Computed values

Calculations on holes in Al2GeTe (I-42d) with r2SCAN with spin–orbit coupling yield a (S²σ/τ)_max at T = 300 K of 10 ×10¹⁰ W/(m K² s), a (S²σ/τ)_max at T = 600 K of 35 ×10¹⁰ W/(m K² s) and a (S²σ/τ)_max at T = 900 K of 61 ×10¹⁰ W/(m K² s).
With DFT (r2SCAN), we obtain for ilmenite-type zinc metatitanate a fixed-lattice el-ph contribution to dE_g/dT at 300 K of -0.59 meV/K, a zero-point vibrational correction to the bandgap without lattice expansion of -584 meV and a vibrational correction to the static bandgap at 300 K without lattice expansion of -667 meV.
Calculations on β-zinc pyrovanadate (C2/m) with DFT (r2SCAN) yield a total (electronic + ionic) dielectric constant of 41.5. Experiment gives Zn2V2O7 (C2/c) a static permittivity of 9.67 (polycrystal, microwave dielectric measurement).
Calculations on CsHoCoSe3 (Cmcm) (at 300 K) with r2SCAN+rVV10 yield a v_median of heat carriers along the axis of largest κ of 1.3 km/s and a median lifetime of heat-carrying phonons along the direction of highest thermal conductivity of 10 ps.
Calculations on NbCrSr2O6 (C2/m) with r2SCAN+U yield an average second-order on-site IFC of Sr atoms of 99 N/m, an average second-order on-site IFC of Cr atoms of 361 N/m, an average second-order on-site IFC of Nb atoms of 495 N/m and an average second-order on-site IFC of O atoms of 199 N/m.
With HSE06 with spin–orbit coupling, we obtain for holes in Sr8PtSi2O14 (C2) (remark: The holes are so heavy that they may hop rather than move in bands, which the calculation assumes) a thermoelectric power at 600 K and a carrier density of 1e+18 cm⁻³ of 741 μV/K, a thermoelectric power at 600 K and a carrier density of 1e+19 cm⁻³ of 542 μV/K, a thermoelectric power at 600 K and a carrier density of 1e+20 cm⁻³ of 342 μV/K and a thermoelectric power at 600 K and a carrier density of 1e+21 cm⁻³ of 129 μV/K.
With r2SCAN+rVV10, we obtain for CaSrTe4 (P4/nbm) a square root of the c-axis mean-square displacement (MSD) of Sr at 298 K of 0.105 Å, a 298 K rms displacement ⟨u_⊥c²⟩^(1/2) of strontium atoms of 0.117 Å, a square root of the c-axis mean-square displacement (MSD) of Ca at 298 K of 0.109 Å, a 298 K rms displacement ⟨u_⊥c²⟩^(1/2) of calcium atoms of 0.121 Å, a square root of the c-axis mean-square displacement (MSD) of Te at 298 K of 0.119 Å and a 298 K rms displacement ⟨u_⊥c²⟩^(1/2) of tellurium atoms of 0.111 Å.
Calculations on MgSrGe (Pnma) with HSE06 with spin–orbit coupling yield an undoped Seebeck coefficient at 300 K in the density-of-states scattering model of -318 μV/K, an undoped Seebeck coefficient at 600 K in the density-of-states scattering model of -155 μV/K and an undoped Seebeck coefficient at 900 K in the density-of-states scattering model of -57 μV/K.